Computed values

Calculations on bcc elemental silver (pressure: 5 GPa) with AM05 yield an atomic volume of 16.3 Å^3/atom. As measured, Ag (Fm-3m) at ambient pressure has a volume of 17.05 Å³/atom (293 K, diffraction).
Calculations on MgMoZr2 [P4/mmm] with revTPSS yield an atomic volume of 20.2 Å^3/atom.
With LDA, we obtain for tantalum monosulfide [P63/mmc] an atomic volume of 14.7 Å^3/atom.
Calculations on AlAu3Pd3Pt [C2/c] with EAM (force field) yield an atomic volume of 15.7 Å^3/atom.